First-principles data

[the RPA on formation and cohesion (on r²SCAN's orbitals)] InMg2PN4 [Pmn21, orthorhombic] (remark: from fcc In): RPA formation energy = -0.79 eV atom⁻¹
[the RPA on formation and cohesion (on r²SCAN's orbitals)] GaZr2N [P63/mmc, hexagonal] (remark: from hcp Zr): RPA formation energy = -1.22 eV atom⁻¹
[the RPA on formation and cohesion (on r²SCAN's orbitals)] orthorhombic barium disilicide: RPA formation energy = -0.41 eV atom⁻¹, RPA atomization energy per atom = 3.99 eV atom⁻¹ [measured: formation enthalpy = -140 kJ/mol (powder, Knudsen effusion vapour pressures)]
[the RPA on formation and cohesion (on r²SCAN's orbitals)] zirconium carbosulfide MAX phase [P63/mmc, hexagonal] (remark: from hcp Zr): RPA formation energy = -1.55 eV atom⁻¹
[the RPA on formation and cohesion (on r²SCAN's orbitals)] RhLaSb [Pnma, orthorhombic]: RPA formation energy = -1.032 eV atom⁻¹
[the RPA on formation and cohesion (on r²SCAN's orbitals)] SnSc3B [Pm-3m, cubic] (remark: from white Sn): RPA formation energy = -0.67 eV atom⁻¹
[the RPA on formation and cohesion (on r²SCAN's orbitals)] TlNaCs2F6 [Fm-3m, cubic]: RPA formation energy = -2.64 eV atom⁻¹
[the RPA on formation and cohesion (on r²SCAN's orbitals)] Ca2LaTaO6 [Pc]: RPA formation energy = -3.41 eV atom⁻¹
[the RPA on formation and cohesion (on r²SCAN's orbitals)] NaCl-type barium telluride: RPA formation energy = -2.10 eV atom⁻¹, RPA atomization energy per atom = 4.11 eV atom⁻¹ [measured: formation enthalpy = -269.6 kJ/mol, cohesive energy = 707 kJ/mol (heats of formation)]
[the RPA on formation and cohesion (on r²SCAN's orbitals)] CoFe3 [P4/mmm, tetragonal] (remark: from ferromagnetic hcp Co): RPA formation energy = -0.02 eV atom⁻¹
[the RPA on formation and cohesion (on r²SCAN's orbitals)] reidite (ZrSiO4) [I41/a] (remark: from hcp Zr): RPA formation energy = -3.35 eV atom⁻¹ [measured: ZrSiO4 (zircon, I41/amd): formation enthalpy = -2034.2 kJ/mol (298.15 K)]
[the RPA on formation and cohesion (on r²SCAN's orbitals)] Rb2P2S6 [Immm]: RPA formation energy = -0.81 eV atom⁻¹
[the RPA on formation and cohesion (on r²SCAN's orbitals)] Ba3SbBO3 [P63/mmc]: RPA formation energy = -2.55 eV atom⁻¹, RPA atomization energy per atom = 5.18 eV atom⁻¹
[the RPA on formation and cohesion (on r²SCAN's orbitals)] Cu6Ca2As5 [I4/mmm, tetragonal] (remark: from grey As): RPA formation energy = -0.416 eV atom⁻¹
[the RPA on formation and cohesion (on r²SCAN's orbitals)] InMg2CuSe4 [I-42m, tetragonal]: RPA formation energy = -1.028 eV atom⁻¹, RPA atomization energy per atom = 3.27 eV atom⁻¹
[the RPA on formation and cohesion (on r²SCAN's orbitals)] In3ZnZr2 [Cmmm, orthorhombic] (remark: from hcp Zr and fcc In): RPA formation energy = -0.36 eV atom⁻¹